Simulation summary

Calculations on Ti2TaNb2N5 (C2/m) (+2% biaxial strain in the (010) plane) with GGA-PBEsol yield a lattice constant a of 10.33 Å, a lattice constant b of 2.993 Å, a lattice constant c of 7.673 Å, a density of 8.586 g/cm³, a mean distance to the nearest neighbour of 2.141 Å and a shortest distance from Ti to its first shell of neighbours of 2.115 Å. With GGA-PBEsol, we obtain for YGaAl6N8 (C2/m, no. 12) a lattice constant a of 9.304 Å, a lattice constant b of 4.331 Å, a lattice constant c of 8.310 Å, a density of 4.791 g/cm³, a mean distance to the nearest neighbour of 1.993 Å and a β of the conventional cell of 116.4 °. Calculations on Cs2HfS3 (P2_1/m, no. 11) (-0.75% uniaxial deformation along [001]) with GGA-PBEsol yield a lattice constant a of 8.284 Å, a lattice constant b of 3.859 Å, a lattice constant c of 10.73 Å, a density of 5.271 g/cm³, a mean distance to the nearest neighbour of 2.755 Å and a shortest distance from Hf to its first shell of neighbours of 2.386 Å. With GGA-PBE, we obtain for Sn8S2Se3Te3 (Pmm2, no. 25) ((010) biaxial strain, ε = +2%) a lattice constant a of 4.434 Å, a lattice constant b of 8.582 Å, a lattice constant c of 12.82 Å, a density of 5.558 g/cm³, a mean distance to the nearest neighbour of 2.881 Å and a shortest distance from Te to its first shell of neighbours of 3.041 Å. With GGA-PBEsol, we obtain for RuCo3GeSi3 (R3, no. 146) ((0001) biaxial strain, ε = -0.75%) a lattice constant a of 6.306 Å, a lattice constant c of 7.982 Å, a density of 7.880 g/cm³, a mean distance to the nearest neighbour of 2.327 Å, a shortest distance from Si to its first shell of neighbours of 2.316 Å and a longest distance from Si to its first shell of neighbours of 2.870 Å. With GGA-PBEsol, we obtain for Li2NiIn (F-43m, no. 216) a lattice constant a of 6.120 Å, a density of 5.430 g/cm³, a mean distance to the nearest neighbour of 2.650 Å, a shortest distance from Ni to its first shell of neighbours of 2.650 Å and a longest distance from Ni to its first shell of neighbours of 2.650 Å. With GGA-PBEsol, we obtain for CaCoO3 (Pm-3m) (at 12 GPa) a lattice constant a of 3.633 Å, a density of 5.091 g/cm³, a mean distance to the nearest neighbour of 1.967 Å, a shortest distance from Ca to its first shell of neighbours of 2.569 Å, a longest distance from Ca to its first shell of neighbours of 2.569 Å and a change in volume of -5.632 %. In experiments on CaCoO3 (cubic perovskite, Pm-3m) at ambient pressure, a = 3.734 Å. Calculations on Hf3Nb3C4 (P3m1) with r2SCAN meta-GGA yield a lattice constant a of 3.216 Å, a lattice constant c of 15.79 Å, a density of 10.12 g/cm³, a mean distance to the nearest neighbour of 2.207 Å, a shortest distance from Nb to its first shell of neighbours of 2.169 Å and a longest distance from Nb to its first shell of neighbours of 2.172 Å. Calculations on Li4Ag2ZnGe (R3m, no. 160) with GGA-PBEsol yield a lattice constant a of 4.374 Å, a lattice constant c of 21.41 Å, a density of 5.358 g/cm³, a mean distance to the nearest neighbour of 2.643 Å, a shortest distance from Ge to its first shell of neighbours of 2.657 Å and a longest distance from Ge to its first shell of neighbours of 2.683 Å. Calculations on AgAuS (Cmcm, no. 63) with GGA-PBEsol yield a lattice constant a of 4.461 Å, a lattice constant b of 7.172 Å, a lattice constant c of 7.462 Å, a density of 9.374 g/cm³ and a mean distance to the nearest neighbour of 2.387 Å. As measured, AgAuS (petrovskaite) has a density of 9.44 g/cm³ (X-ray density). With GGA-PBE, we obtain for Ho3Ni6Si2 (Im-3m) a lattice constant a of 8.733 Å. With GGA-PBE, we obtain for CdZnSi (P-6m2) (at 12 GPa) a lattice constant a of 4.104 Å, a lattice constant c of 10.28 Å, a density of 6.841 g/cm³, a mean distance to the nearest neighbour of 2.533 Å, a shortest distance from Si to its first shell of neighbours of 2.370 Å and a change in volume of -14.28 %. Calculations on Cu2Co2AsSb (P4mm, no. 99) with GGA-PBE yield a lattice constant a of 3.865 Å, a lattice constant c of 5.853 Å, a density of 8.389 g/cm³, a mean distance to the nearest neighbour of 2.478 Å, a shortest distance from Cu to its first shell of neighbours of 2.531 Å and a longest distance from Cu to its first shell of neighbours of 2.740 Å. With GGA-PBE, we obtain for HfZrVRe3 (P6_3mc, no. 186) ((0001) biaxial strain, ε = -1.5%) a lattice constant a of 5.217 Å, a lattice constant c of 8.597 Å, a density of 14.41 g/cm³, a mean distance to the nearest neighbour of 2.745 Å, a shortest distance from Zr to its first shell of neighbours of 3.060 Å and a longest distance from Zr to its first shell of neighbours of 3.224 Å. With GGA-PBE, we obtain for Cu2InGaSe4 (I-4, no. 82) ((001) biaxial strain, ε = +3%) a lattice constant a of 5.949 Å, a lattice constant c of 11.14 Å, a density of 5.288 g/cm³, a mean distance to the nearest neighbour of 2.490 Å, a shortest distance from Se to its first shell of neighbours of 2.456 Å and a longest distance from Se to its first shell of neighbours of 2.656 Å. Calculations on TaMoS2Te2 (P3m1) (at 2 GPa) with PBE+D3(BJ) yield a lattice constant a of 3.363 Å, a lattice constant c of 12.49 Å, a density of 8.092 g/cm³, a mean distance to the nearest neighbour of 2.535 Å, a shortest distance from Te to its first shell of neighbours of 2.712 Å and a longest distance from Te to its first shell of neighbours of 2.769 Å. Calculations on W2Mo5N7 (P-6m2, no. 187) ((0001) biaxial strain, ε = -1.5%) with GGA-PBE yield a lattice constant a of 2.832 Å, a lattice constant c of 20.27 Å, a density of 11.15 g/cm³, a mean distance to the nearest neighbour of 2.170 Å, a shortest distance from Mo to its first shell of neighbours of 2.172 Å and a longest distance from Mo to its first shell of neighbours of 2.229 Å. With GGA-PBE, we obtain for Na4RuIrO6 (C2, no. 5) a lattice constant a of 5.492 Å, a lattice constant b of 9.507 Å, a lattice constant c of 5.665 Å, a density of 5.724 g/cm³, a mean distance to the nearest neighbour of 2.127 Å and a β of the conventional cell of 109.3 °. With GGA-PBE, we obtain for CoNi2TeO6 (R3, no. 146) a lattice constant a of 5.159 Å, a lattice constant c of 13.96 Å, a density of 6.191 g/cm³ and a mean distance to the nearest neighbour of 2.007 Å. With GGA-PBEsol, we obtain for Pd2Ni2AuIn5 (Pm, no. 6) ((001) biaxial strain, ε = +2%) a lattice constant a of 5.489 Å, a lattice constant b of 4.480 Å, a lattice constant c of 7.534 Å, a density of 9.871 g/cm³, a mean distance to the nearest neighbour of 2.668 Å and a shortest distance from Ni to its first shell of neighbours of 2.599 Å. Calculations on BaMnAu2 (P4/mmm, no. 123) ((110) biaxial strain, ε = +0.5%) with GGA-PBEsol yield a lattice constant a of 3.432 Å, a lattice constant c of 7.524 Å, a density of 10.98 g/cm³, a mean distance to the nearest neighbour of 2.939 Å, a shortest distance from Au to its first shell of neighbours of 2.793 Å and a longest distance from Au to its first shell of neighbours of 2.812 Å. With GGA-PBEsol, we obtain for CuGaSe2 (P63/mmc) (+1.5% biaxial strain in the (0001) plane) a lattice constant a of 3.846 Å, a lattice constant c of 14.40 Å, a density of 5.242 g/cm³, a mean distance to the nearest neighbour of 2.334 Å, a shortest distance from Ga to its first shell of neighbours of 2.602 Å and a longest distance from Ga to its first shell of neighbours of 2.602 Å. When unstrained CuGaSe2 (chalcopyrite, I-42d) is measured, the density is 5.56 g/cm³. Calculations on Pt3Zn3Ge2 (Pm, no. 6) with GGA-PBEsol yield a lattice constant a of 5.443 Å, a lattice constant b of 3.973 Å, a lattice constant c of 5.768 Å, a density of 12.34 g/cm³, a mean distance to the nearest neighbour of 2.535 Å and a β of the conventional cell of 90.79 °. With GGA-PBE, we obtain for CaNiSi2O6 clinopyroxene (+2% uniaxial deformation along [001]) a lattice constant a of 9.898 Å, a lattice constant b of 8.959 Å, a lattice constant c of 5.402 Å, a density of 3.647 g/cm³, a mean distance to the nearest neighbour of 1.746 Å and a shortest distance from Si to its first shell of neighbours of 1.608 Å. In experiments on CaNiSi2O6 (C2/c), a = 9.734, b = 8.891, c = 5.228 Å (single crystal, single-crystal X-ray diffraction, on the paper's own axes). With rev-vdW-DF2, we obtain for PbO (Cmce) a lattice constant a of 4.935 Å, a lattice constant b of 5.143 Å, a lattice constant c of 12.02 Å, a density of 9.717 g/cm³, a mean distance to the nearest neighbour of 2.253 Å and a shortest distance from Pb to another atom of 2.253 Å. As measured, PbO (litharge (tetragonal), P4/nmm) has a density of 9.35 g/cm³. With GGA-PBE, we obtain for ZnGePAs (I212121) (+1% uniaxial strain along [010]) a lattice constant a of 5.579 Å, a lattice constant b of 5.700 Å, a lattice constant c of 11.09 Å, a density of 4.595 g/cm³, a mean distance to the nearest neighbour of 2.407 Å and a shortest distance from Ge to its first shell of neighbours of 2.382 Å. Calculations on Ruddlesden-Popper barium orthoplumbate (I4/mmm, no. 139) with GGA-PBEsol yield a lattice constant a of 4.326 Å, a lattice constant c of 13.18 Å, a density of 7.348 g/cm³ and a mean distance to the nearest neighbour of 2.268 Å. Measurements on Ba2PbO4 (I4/mmm) find a = 4.305, c = 13.273 Å (K2MgF4 type) and a density of 7.34 g/cm³ (tetragonal). Calculations on Sc2O2Te (I4/mmm, no. 139) with GGA-PBE yield a lattice constant a of 3.727 Å, a lattice constant c of 11.83 Å, a density of 5.041 g/cm³, a mean distance to the nearest neighbour of 2.343 Å, a shortest distance from Sc to its first shell of neighbours of 2.104 Å and a longest distance from Sc to its first shell of neighbours of 2.104 Å. With PBE+U, we obtain for Ag2Mn9O19 (C2/m) a lattice constant a of 12.07 Å, a lattice constant b of 3.897 Å, a lattice constant c of 15.19 Å and a β of the conventional cell of 103.0 °. Calculations on Ga2Cu (P4/mmm, no. 123) with GGA-PBE yield a lattice constant a of 4.200 Å, a lattice constant c of 2.919 Å, a density of 6.548 g/cm³ and a mean distance to the nearest neighbour of 2.557 Å. As measured, it has a = 2.83, c = 5.84 Å (tetragonal, 3-atom cell). With GGA-PBEsol, we obtain for Ru5Co3Al8 (Pmmm, no. 47) a lattice constant a of 2.930 Å, a lattice constant b of 5.853 Å, a lattice constant c of 11.69 Å, a density of 7.441 g/cm³, a mean distance to the nearest neighbour of 2.515 Å and a shortest distance from Ru to its first shell of neighbours of 2.543 Å. Calculations on Pb2TiSnO6 (Pmm2, no. 25) ((001) biaxial strain, ε = +1.5%) with GGA-PBEsol yield a lattice constant a of 4.058 Å, a lattice constant b of 8.054 Å, a lattice constant c of 4.079 Å, a density of 8.432 g/cm³, a mean distance to the nearest neighbour of 2.055 Å and a shortest distance from Pb to its first shell of neighbours of 2.498 Å.